Calculated properties

Within PBEsol, PtRuTa₂ in Cmmm, #65 is found to have a volume of 15.7 Å³/atom.
milotaite (PdSbSe) was studied in r2SCAN, where its volume equals 21.7 Å³/atom. As measured, PdSbSe (P213) has a volume of 21.08 Å³/atom (diffraction).
Within PET-OMat-S (machine-learned potential), Sc2InSe in R-3m (-1.5% uniaxial strain along [11-20]) is found to have a volume of 22.6 Å³/atom.
C₄Te₆ in P2₁/c, #14 (P = 8 GPa) was studied in rVV10, where its volume equals 21.6 Å³/atom.
Within PBEsol, Ba₂O₈P₂Sr in R-3m, #166 is found to have a volume of 13.9 Å³/atom.
Within PBEsol, AlGe₂Mo₂Ni₃W in Pm, #6 is found to have a volume of 13.2 Å³/atom.
Within PBEsol, CoIr₃Ni₂Y₆Zn₃ in Imm2, #44 ([001] axis strained uniaxially by -2.25%) is found to have a volume of 18.5 Å³/atom.
Within LDA, Cu₂MnS₃SeSi in Cm, #8 is found to have a volume of 18.2 Å³/atom.